Computed values

## LaYSc2O6 [#164]
PBEsol results
hole effective mass mh* harmonically averaged over directions: 1.611 m0

## hexagonal perovskite rubidium nickel chloride, -3% isotropic strain within the (0001) plane
PBE results
maximum spin magnetic moment on a single atom: 1.484 μ_B
energy relative to the unstrained structure: 6.660 meV atom⁻¹
⟨σ∥⟩ (tension positive): -1.340 GPa
observed: unstrained RbNiCl3 (P63/mmc): ordered moment 1.2 μB (for Ni, neutron diffraction)

## GeSi2C2Sn [#44]
PBEsol results
volume: 15.0 Å³ per atom

## MnP-type FeP [Pnma], +2% biaxial strain in the (001) plane, other dimensions held
PET-OMat-S (machine-learned potential) results
remark: not the ground state
energy relative to the unstrained structure: 12.42 meV atom⁻¹
⟨σ∥⟩ (tension positive): 8.268 GPa

## GeSiO4 [Cmmm], +1.5% biaxial strain in the (001) plane
PBEsol results
energy relative to the unstrained structure: 4.666 meV atom⁻¹
⟨σ∥⟩ (tension positive): 6.050 GPa

## Hf3S5Te, two-dimensional structure
PBE results
calculated min. direct gap: 0.351 eV

## TiSi4C5 [#160], +1.2% isotropic strain within the (11-20) plane
MACE-MPA-0 (machine-learned potential) results
energy relative to the unstrained structure: 3.899 meV atom⁻¹
⟨σ∥⟩ (tension positive): 4.604 GPa

## MnZn [Pm-3m]
PBEsol results
lattice parameter a: 2.941 angstrom
mass per unit volume: 7.855 g/cm^3
mean nearest-neighbour (NN) spacing: 2.547 angstrom
observed: a = 3.07 Å (diffraction)

## ZrVN2 [#187]
PET-OMAD-S (machine-learned potential) results
remark: without LO-TO splitting
maximum zone-center phonon frequency (no LO-TO splitting): 649 cm-1

## WZrS4, two-dimensional structure, lattice parameters set to WMoS4 values
PBEsol results
work function: 5.90 eV

## BaSrSn2S6 [#44]
PBEsol results
volume: 24.4 Å³ per atom

## PbTi2SnO6 [#99], -1.5% isotropic strain within the (110) plane
r2SCAN results
lattice parameter a: 5.406 angstrom
cell parameter along the c axis: 4.469 angstrom
mass per unit volume: 6.584 g/cm^3
mean nearest-neighbour (NN) spacing: 1.967 angstrom
minimum first-shell distance around Ti: 1.737 angstrom
distance from Ti to its farthest first-shell neighbor: 1.737 angstrom

## AgCd2InSe4 [Cm]
MACE-MPA-0 (machine-learned potential) results
G_Hill: 11.71 GPa
aggregate Young's modulus Y (VRH): 31.90 GPa

## SnSiO4 [#166]
r2SCAN results
remark: doubtful
hole effective mass mh* harmonically averaged over directions: 3.721 m0

## zinc blende indium phosphide, -3% isotropic strain within the (001) plane
PBE results
remark: without LO-TO splitting
maximum zone-center phonon frequency (no LO-TO splitting): 300 cm-1
observed: InP (F-43m): highest zone-centre phonon 304 cm⁻¹ (at room temperature, by Raman scattering, on a single crystal)

## omega-titanium, at 3 GPa
PBE results
volume: 16.6 Å³ per atom
observed: Ti (P63/mmc) at ambient pressure: volume 17.66 Å³/atom (diffraction)

## CaMgAsI [#25], +0.5% isotropic strain within the (001) plane
PBEsol results
calculated VBM–CBM gap: 1.03 eV

## ZrTiO4 (zirconium titanate) [#12], ε_biax = -1.5% in the (001) plane, all other strains zero
PBE results
mean nearest-neighbour (NN) spacing: 1.965 angstrom
minimum first-shell distance around Ti: 1.932 angstrom
distance from Ti to its farthest first-shell neighbor: 1.992 angstrom

## VNi2 [I4/mmm]
rSCAN results
calculated VBM–CBM gap: 0.00 eV

## Al5PSb4 [#160]
SCAN results
electron band mass: 0.16 m0

## zinc-blende ZnSe [F-43m]
PBEsol results
remark: doubtful
static εr: 10.3
observed: static permittivity 9.2 (300 K)

## L10 PtZn, at 3 GPa
CHGNet 0.3.0 (machine-learned potential) results
remark: doubtful: it relaxed to a cell whose proportions differ from the given one's by over 8%
volume: 14.5 Å³ per atom
observed: PtZn (P4/mmm) at ambient pressure: volume 14.40 Å³/atom (diffraction)

## TaWGe2 [#123]
r2SCAN results
density of electronic states g(E) within roughly 0.2 eV on either side of the Fermi level: 0.715 states/eV per atom
mean magnitude of the group velocity on the Fermi surface: 5.197 10⁵ m/s

## BaSrNiWO6 [F-43m], -1.6% uniaxial strain along [001]
PBEsol+U results
magnetic moment: 0.20 μ_B/atom